DFT results

PBE predicts that BaSrAl7Ge (P4mm) (+2% biaxial strain in the (001) plane) has a volume of 23.6 Å³/atom.
PBEsol gives zinc indium selenide (Aem2, #39) ((001) plane strained biaxially by -2.4%) a longest distance from Se to its first shell of neighbours of 2.647 Å and a strain normal to the (001) plane of 2.445 %.
PBE gives Mg10GeBi (C2, #5) ((001) plane strained biaxially by +2.4%) a longest distance from Bi to its first shell of neighbours of 3.329 Å and a strain normal to the (001) plane of -2.419 %.
PBEsol predicts that Sc2Hf3C4N (R3m, #160) has a theoretical band gap of 0.00 eV.
r2SCAN+rVV10 predicts that PtIrGeSi (Pmn2_1, #31) (ε_[010] = -1%, uniaxial) has a density of states within about 0.2 eV of the Fermi level of 0.129 states/eV per atom.
r2SCAN predicts that TaNbN2 (Pmm2) (+2% biaxial strain in the (010) plane) (remark: doubtful) has a density of states within about 0.2 eV of the Fermi level of 0.037 states/eV per atom.
PBE predicts that ordered Mg0.375Zn0.625Te (Pm, #6) has a hole mass (harmonic mean over directions) of 0.306 m_e.
PBE predicts that WVC (Pna21) has a volume of 11.8 Å³/atom.
PBEsol predicts that Ga2InN3 (P-3m1) has a formation energy of 0.00 eV/atom.
PBEsol gives a two-dimensional structure of gallium telluride (isotropic in-plane strain of +2%) (remark: without LO-TO splitting) a highest zone-center phonon of 282 cm-1.
PBEsol predicts that PbSiGe2 (P3m1, #156) ((11-20) plane strained biaxially by -1%) has a density of states within about 0.2 eV of the Fermi level of 0.196 states/eV per atom, an energy relative to the unstrained cell of 1.655 meV/atom and a mean in-plane stress, positive in tension of -0.921 GPa.
SevenNet-0 (machine-learned potential) predicts that ordered Mg0.5Zn0.5O (Cm, #8) has a volume of 12.3 Å³/atom.
LDA gives rutile GeO2 (P42/mnm) a volume of 9.1 Å³/atom. As measured, GeO2 (P42/mnm) has a volume of 9.26 Å³/atom (diffraction).
GFN1-xTB (tight binding) predicts that ordered Sn0.25Ge0.75 (P3m1, #156) has a lowest optical phonon at the zone centre (negative if imaginary) of 27.66 cm⁻¹.
PBEsol predicts that antifluorite lithium sulfide ((001) plane strained biaxially by +2%) has a density of 1.637 g/cm³, a mean distance to the nearest neighbour of 2.474 Å, a shortest distance from S to its first shell of neighbours of 2.474 Å, a longest distance from S to its first shell of neighbours of 2.474 Å and a strain normal to the (001) plane of -0.901 %. When unstrained Li2S (Fm-3m) is measured, the density is 1.66 g/cm³ (given as specific gravity).
PBEsol predicts that Ba2SrTi3O9 (Cm) has an electron effective mass of 0.72 m_e.